Simulation summary

compound & symmetry & system & expt. & theory & remark & result \\
\hline
monoclinic Zr$_2$IrNiGe$_4$ & Pm, #6 & -1.5% axial strain in the [001] direction & - & PBEsol & - & calculated electronic band gap 0.00 eV \\
tetragonal Pd$_5$Cu$_3$ & P4/mmm, #123 & [100]–[001] shear strain: +2.25% & - & r2SCAN & - & mean nearest-neighbour (NN) spacing 2.594 Å; smallest first-neighbour distance of palladium 2.594 Å; distance from palladium to the furthest atom in its first coordination sphere 2.820 Å \\
rhombohedral LaPdCuLi & R3m, #160 & [11-20]–[1-100] shear strain: +3.6% & - & r2SCAN & - & density of states within about 0.2 eV of the Fermi energy 0.452 states/eV per atom; Fermi velocity averaged over the Fermi surface 4.654 10⁵ m/s; E$_{strain}$ 2.158 meV atom⁻¹; shear component of the stress tensor 0.932 GPa \\
InS & Pnnm & - & volume = 23.29 Å³/atom (diffraction) & PBEsol & doubtful: it relaxed to a cell whose proportions differ from the given one's by over 8% & volume 22.9 Å³ per atom \\
tetragonal Ag$_6$HgGa & P4/mmm, #123 & - & - & HSE06 & - & compression modulus 84 GPa \\
cubic Laves phase lanthanum dialuminide & - & - & bulk modulus = 69 GPa & vdW-DF & - & compression modulus 57 GPa \\
cubic VMnFeIn & F-43m, #216 & - & - & MACE-MPA-0 (machine-learned potential) & - & volume 14.3 Å³ per atom \\
trigonal MgAl$_2$SnO$_6$ & P-3m1, #164 & at a pressure of 6 GPa & - & r2SCAN & - & onset of the high-absorption region (α ≥ 10/μm) 5.702 eV; reflectance at 589 nm 9.280 %; index of refraction at 589 nm 1.873; extinction coefficient at 589 nm 0.068; index of refraction at 193 nm 2.009; extinction coefficient at 193 nm 0.266 \\
orthorhombic VCu$_3$ & Pmmn, #59 & - & - & LDA (VWN) & doubtful: it includes the strain energy of another functional's geometry & energy per atom referenced to the Fm-3m structure -10.98 meV atom⁻¹ \\
Co3Au3Ag2 & Pm & on the lattice of Co3Au3In2 & - & r2SCAN & - & net magnetization 0.00 μ_B/atom \\
triclinic C$_6$H$_8$B$_2$Se$_4$ & P-1, #2 & - & - & HSE06+BSE & - & binding energy of the lowest Q = 0 exciton 0.832 eV; E$_X$ (lowest bright state) 2.425 eV \\
tetragonal Zr$_2$CdAl & P4/mmm, #123 & - & - & HSE06 & - & calculated electronic band gap 0.00 eV \\
trigonal YScAu$_2$Pb$_2$ & P3m1, #156 & - & - & r2SCAN & - & crystal density 10.92 g/cm3; mean nearest-neighbour (NN) spacing 2.874 Å; unit-cell edge length a 4.686 Å; c-axis length 7.533 Å; average first-shell bond length around the Pb site 3.069 Å \\
hexagonal ScV$_2$B$_6$ & P6/mmm, #191 & - & - & HSE06 & - & volume 8.3 Å³ per atom \\
triclinic C$_{20}$H$_{17}$N$_3$O$_3$ & P1, #1 & at a pressure of 1 GPa & C20H17N3O3 (P1): a = 5.707, b = 8.886, c = 9.503 Å (single crystal, 293 K, single-crystal X-ray diffraction, on the paper's own axes) & rVV10 & - & unit-cell edge length a 5.302 Å; b-axis lattice constant 8.829 Å; c-axis length 9.187 Å; crystal density 1.494 g/cm3; mean nearest-neighbour (NN) spacing 1.146 Å; smallest first-neighbour distance of carbon 1.086 Å \\
Ti8FeCo3In4 & P1 & at 4 GPa & - & r²SCAN+rVV10 & - & density of states within about 0.4 eV of the Fermi energy 0.811 states/eV per atom \\
rhombohedral ordered Cd$_{0.75}$Hg$_{0.25}$S$_{0.5}$Se$_{0.5}$ & R3m, #160 & - & - & SevenNet-0 (machine-learned potential) & - & E$_{form}$ -0.50 eV atom⁻¹ \\
rhombohedral ordered Cd$_{0.8}$Mg$_{0.2}$S$_{0.2}$Te$_{0.8}$ & R3m, #160 & - & - & PBEsol & - & harmonic mean of the directional hole effective masses 0.193 m_0; shear modulus (VRH average) 13.71 GPa; Young's modulus E in the Hill approximation 37.14 GPa; elastic tensor component C$_{11}$ 64.21 GPa; elastic tensor component C$_{12}$ 32.33 GPa \\
C10H4N2S2 & P-1 & - & - & LMBJ & - & calculated electronic band gap 2.23 eV \\
orthorhombic Mn$_5$Co$_6$Ge & Immm, #71 & +1% axial strain in the [001] direction & - & r2SCAN & - & volume 11.5 Å³ per atom \\
LiAg2BiCl6 & R3 & - & - & SCAN & - & E$_{form}$ -1.07 eV atom⁻¹ \\
tetragonal NiSn$_2$ & I4/mcm, #140 & - & - & MS2 & - & density of states within about 0.2 eV of the Fermi energy 0.445 states/eV per atom \\
monoclinic CuGaSTe & Cc, #9 & - & - & PBEsol & - & E$_{form}$ -0.40 eV atom⁻¹ \\
CaMn2O5 & Pmmn & +3% uniaxial strain along [001] & - & AM05 & - & largest on-site spin moment 2.416 Bohr magnetons \\